Computed values

formula; symmetry; system; method; remark; result; experiment
intermetallic AuIn4; Ccce, no. 68; -; GGA-PBEsol; -; density of states within about 0.2 eV of the Fermi level 0.377 states/eV per atom; -
WSTe; Pm, no. 6; -; HSE06@PBE; -; computed band gap 1.03 eV; -
HfSnSi2O8; C2, no. 5; -; SevenNet-0 (machine-learned potential); -; "shear modulus (Hill average) 16.55 GPa; Young's modulus (Hill average) 41.88 GPa"; -
BiAl3O6; Cm; -; r²SCAN; doubtful: it includes the strain energy of another functional's geometry; formation energy -2.49 eV per atom; -
pyrite-type iridium(IV) selenide; -; -; PET-OMAD-S (machine-learned potential); -; volume 18.0 Å³ per atom; IrSe2 (Pnma): volume 19.35 Å³/atom (diffraction)
MnP-type platinum monosilicide; -; biaxial ε∥ = -2.4%, (001) plane; PET-OMat-S (machine-learned potential); -; volume 14.9 Å³ per atom; unstrained PtSi (Pnma): volume 14.79 Å³/atom (diffraction)
α-quartz silicon(IV) oxide; -; -; LDA; doubtful: the cell is unstable against strain in DFT; "shear modulus (Hill average) 33.52 GPa; Young's modulus (Hill average) 82.05 GPa; elastic constant C11 73.40 GPa; elastic constant C12 31.14 GPa; elastic constant C13 27.14 GPa; elastic constant C33 143.9 GPa"; shear modulus 45 GPa (quartz), Young's modulus 76 GPa (quartz, single crystal, whisker, tensile along whisker axis), C11 86.8 GPa (α quartz, single crystal), C12 6.98 GPa (α-quartz, 298 K, constant electric field), C13 11.91 GPa (alpha quartz, single crystal), C33 107.1 GPa (α-quartz, single crystal, 298 K)
bismuth iridium aluminum oxide Bi2IrAlO6; P4/mmm, no. 123; -; PBEsol+U; -; volume 11.5 Å³ per atom; -